1. Cu3AsS4 (space group I-42m), Li substituting for As, 1 in 4: N12 density of electronic states g(E) within roughly 0.4 eV on either side of the Fermi level 0.512 states/eV per atom
2. FrKCl2 (space group R-3m), neutral Li interstitial, 28-atom cell, from the pure elements: DFT (r2SCAN) formation enthalpy 1.56 eV
3. Y2GeAs, (010) film, about 11 Å thick (on the ordered crystal's own axes), with Sc for the outermost Y: DFT (r2SCAN) electron work function 4.40 eV
4. Fe13Co3 (space group P4/mmm): BEEF-vdW density of electronic states g(E) within roughly 0.4 eV on either side of the Fermi level 0.673 states/eV per atom, spin polarization near the Fermi level -8.81 %, maximum site-projected spin moment 2.581 Bohr magnetons
5. TiTa(100) surface (space group Cmmm), 4.6 Å thick film: DFT-PBEsol (remark: doubtful) density of electronic states g(E) within roughly 0.2 eV on either side of the Fermi level 1.649 states/eV per atom
6. Ba3Fe2SnO9 (space group P4/mmm), point defect V(Ba) (q = 0) (site 1 of 2), supercell size: 30 atoms: hybrid DFT (HSE06) (remark: doubtful) spin polarization near the Fermi level 52.61 %, total spin moment per cell 14 Bohr magnetons
7. L12 MnNi3(311) surface (space group Pm-3m), 5.3 Å thick film: HISS density of electronic states g(E) within roughly 0.2 eV on either side of the Fermi level 0.247 states/eV per atom, spin polarization near the Fermi level 0.01 %, maximum site-projected spin moment 4.291 Bohr magnetons
8. Sc5IrIn4(110) surface (space group P4/mmm), 8.9 Å thick film: DFT-PBEsol γ_surf 1.20 J/m2
9. LaGa2Al4(100) surface (space group Cmmm), 10.6 Å thick film: DFT (LDA) density of electronic states g(E) within roughly 0.2 eV on either side of the Fermi level 0.437 states/eV per atom
10. Ba2Ag3In4Ga (space group P-4m2), point defect V(Ba) (q = 0), supercell size: 30 atoms: optB88-vdW density of electronic states g(E) within roughly 0.4 eV on either side of the Fermi level 0.571 states/eV per atom
11. La2PbI2 (space group P-3m1), sheet, 1 ML: HSE06+D3(BJ) calculated lowest direct band-gap energy E_dir 0.812 eV, hole conductivity effective mass (directional harmonic mean) 0.433 m_0
12. CdZn2Te3 (space group Imm2), (010) surface, 19.7 Å film: vdW-DF2 calculated lowest direct band-gap energy E_dir 0.991 eV
13. HfZr3Se12 (space group Cm): PET-MAD-S 1.6 (machine-learned potential) (remark: doubtful: it includes the strain energy of another functional's geometry) formation energy -1.22 eV per atom
14. PdAg4Sn (space group C2/m): r²SCAN+SOC (remark: doubtful: it includes the strain energy of another functional's geometry) formation energy -0.07 eV per atom
15. WSi2C3 (space group I-4m2), (100) surface, 7.8 Å film: DFT-PBEsol density of electronic states g(E) within roughly 0.2 eV on either side of the Fermi level 0.328 states/eV per atom
16. YScIn2N4 (space group Cmmm), point defect V(Y) (q = 0), relative to the pure elements, supercell of 32 atoms: MACE-MPA-0 (machine-learned potential) formation enthalpy 6.55 eV
17. ScCu2Ga3 (space group P6/mmm): LDA (VWN) density of electronic states g(E) within roughly 0.4 eV on either side of the Fermi level 0.315 states/eV per atom
18. CoNi(001) surface (space group Pnma), 9.9 Å thick film: DFT-PBEsol net magnetic moment μ 1.21 Bohr magnetons per atom
19. Ga2AlAsSe3(010) surface (space group Cm), 9.7 Å thick film: DFT-PBEsol (remark: doubtful: the cell's symmetry or starting geometry may have kept it from a lower structure) γ_surf 0.50 J/m2
20. Pd3In (space group Pmmn): DFT-PBEsol formation energy -0.45 eV per atom; vs observed: Pd3In (I4/mmm): formation enthalpy = -212.6 kJ/mol (powder, 320 K, liquid-tin solution calorimetry)
21. Cd3Zn2Se3S2 (space group Cm): Stillinger-Weber (force field) cell volume per atom 24.5 Å³/atom
22. In5GaSe4S2 (space group P3m1), point defect Cl(S) (site 2 of 2), 1 of 6 replaced: HSE06+D3(BJ) (remark: doubtful: it includes the strain energy of another functional's geometry) ΔE_sub 1.16 eV
23. V5Cr (space group Cmmm), point defect v(V) (q = 0) (site 1 of 3), supercell size: 24 atoms: DFT (r2SCAN) avg. 1NN radial relaxation around the defect (+ outward, − inward) -0.091 Å, maximum host-atom displacement 0.138 Å
24. VMnRuZn (space group F-43m): DFT-PBEsol (remark: doubtful) lowest Γ-point phonon frequency excluding acoustic modes (imaginary reported as negative) 209.2 cm-1
25. Ru2Ni6InSi15 (space group Cm): vdW-DF-cx density of electronic states g(E) within roughly 0.4 eV on either side of the Fermi level 0.264 states/eV per atom
26. Na3H2I(100) surface (space group Immm), 8.6 Å thick film: DFT (LDA) (remark: doubtful: it includes the strain energy of another functional's geometry) γ_surf 0.35 J/m2
27. BaZn3Ga(100) surface (space group I4mm), 9.0 Å thick film: r²SCAN+D3(BJ)-ATM+SOC (remark: doubtful) density of electronic states g(E) within roughly 0.2 eV on either side of the Fermi level 0.552 states/eV per atom
28. PtNb2S4Se2 (space group C2/m), sheet, 1 ML: r²SCAN+D3(BJ) density of electronic states g(E) within roughly 0.2 eV on either side of the Fermi level 0.169 states/eV per atom
29. BiSb2GaSe6 (space group Cm), sheet, thickness of 3 layers: rVV10 cleavage energy Ecl 0.41 J/m2
30. Hf3Zr2S6Se4 (space group P3m1), Sc substituting for Zr (next to 6 S), 1 in 6: DFT-PBEsol (remark: doubtful: it includes the strain energy of another functional's geometry) ΔE_sub 0.43 eV
31. CdSnBi2 (space group I-42d): DFT (r2SCAN) length of lattice vector a 6.761 Å, lattice constant c 13.39 Å
32. Hf2MnIr(110) surface (space group P4/mmm), 11.2 Å thick film: hybrid DFT (HSE06) density of electronic states g(E) within roughly 0.2 eV on either side of the Fermi level 0.205 states/eV per atom, spin polarization near the Fermi level -6.16 %, maximum site-projected spin moment 4.232 Bohr magnetons